Calculated properties

PBEsol gives a (311)-cut slab of Li2O (lithium oxide) (thickness ~14 Å, Cu replacing the outermost Li atoms) a computed smallest direct gap of 2.122 eV.
EV93 predicts that a (11-20) slab of ScAcTeO6 (P312) (5.4 Å thick layer) has a computed smallest direct gap of 2.710 eV.
HSE06 predicts that a (110) slab of BaCaZnAs2 (barium calcium zinc arsenide) (Cmc21) (4.2 Å thick layer) has a computed smallest direct gap of 1.787 eV.
rVV10 predicts that the (100) surface of CaHOF (Pmn21) (10.6 Å film) has a computed smallest direct gap of 3.989 eV.
TASK predicts that a (110) slab of In2AsBi (I-42d) (4.6 Å thick layer) has a computed smallest direct gap of 2.056 eV.
HSE06 predicts that a (100) slab of Rb3AuI2 (rubidium gold iodide) (I4/mmm) (10.2 Å thick layer) has a computed smallest direct gap of 3.378 eV.
HISS gives a (100) film of KCuO2 (about 9 Å thick, with Cs for the outermost K) a computed smallest direct gap of 3.825 eV.
HSE06 predicts that an atomically thin sheet of GeTe (P212121) (thickness 1 layer) has a computed smallest direct gap of 1.965 eV.
sX-LDA gives a (100) slab of ScInZnSe3 (scandium indium zinc selenide) (P21/m) (14.6 Å thick layer) a computed smallest direct gap of 1.878 eV.
r2SCAN gives a (11-20) slab of ScSb (scandium antimonide) (P63/mmc) (6.1 Å thick layer) (remark: doubtful: the gap is so narrow that the bands may be crossed or inverted) a computed smallest direct gap of 0.094 eV.
HSE06 gives the (11-20) surface of Na2ScO6I (R-3) (5.5 Å film) a computed smallest direct gap of 3.240 eV.
HISS gives PbSnPo2 (R-3m) a computed smallest direct gap of 0.293 eV.
r2SCAN+D3(BJ)-ATM predicts that CuSn2GaO4 (copper tin gallium oxide) (C2/m) has a computed smallest direct gap of 1.421 eV.
HSE06+D3 gives an atomically thin sheet of ZrHfS3Se (C2/m) (3 layers thick) a computed smallest direct gap of 1.581 eV.
r2SCAN predicts that a (110)-cut slab of LiCl (lithium chloride) (thickness ~12 Å, Na replacing the outermost Li atoms) has a computed smallest direct gap of 4.112 eV.
HISS gives the (100) surface of GaAlBAs3 (Imm2) (9.4 Å film) a computed smallest direct gap of 1.522 eV.
PBEsol gives a (11-20) film of Ga4N3P (about 8 Å thick (on the ordered crystal's own axes), with As for the outermost P) a computed smallest direct gap of 0.473 eV.
HSE03 gives an atomically thin sheet of Pt2Sn2SSe7 (Cm) (thickness 1 layer) a computed smallest direct gap of 1.586 eV and a hole mass (harmonic mean over directions) of 0.435 m_e.
HISS predicts that a (101) slab of MgZrN2 (magnesium zirconium nitride) (I41/amd) (12.0 Å thick layer) has a computed smallest direct gap of 2.817 eV.
HSEsol predicts that TiP2S6 (R3) has a computed smallest direct gap of 2.267 eV.
r2SCAN gives a (010) slab of Bi2AgO3F (P21/m) (3.5 Å thick layer) a computed smallest direct gap of 2.874 eV.
r2SCAN predicts that a (11-20) slab of MgCd4Te5 (magnesium cadmium telluride) (R3m) (4.6 Å thick layer) has a computed smallest direct gap of 2.553 eV.
PBEsol gives the (11-20) surface of K5AuP2 (R-3m) (11.1 Å film) a computed smallest direct gap of 0.249 eV.
PBEsol predicts that a (10-10) slab of BaSrTe2 (barium strontium telluride) (R-3m) (8.3 Å thick layer) has a computed smallest direct gap of 0.702 eV.
mBEEF gives Li3NbO4 (lithium niobium oxide) (Pmn21) a computed smallest direct gap of 5.993 eV.
r2SCAN+SOC predicts that SrTe2 (strontium telluride) (I4/mcm) has a computed smallest direct gap of 1.567 eV.
HSE06+D3 predicts that an atomically thin sheet of Mo2Se3Te (P2/m) (2 layers thick) has a computed smallest direct gap of 1.799 eV. Experimentally, Mo2Se3Te (alloy, P63/mmc) has an optical gap of 1.42 eV (1 layer, photoluminescence peak).
HSE06 predicts that a (010) slab of CdAg2SiS3Te (Cm) (7.9 Å thick layer) has a computed smallest direct gap of 2.506 eV.
HSE06 gives the (100) surface of LiCdPSe4 (I-4) (15.4 Å film) a computed smallest direct gap of 2.977 eV.
HSE06+D3 gives an atomically thin sheet of NbS2F2 (P-1) (thickness 1 layer) a computed smallest direct gap of 2.961 eV.
HSE06 predicts that a (010) slab of CuBSSe (Cc) (10.8 Å thick layer) has a computed smallest direct gap of 2.339 eV.
HSE06 predicts that a (001) slab of PbTe2 (lead telluride) (Pa-3) (7.6 Å thick layer) has a computed smallest direct gap of 1.418 eV.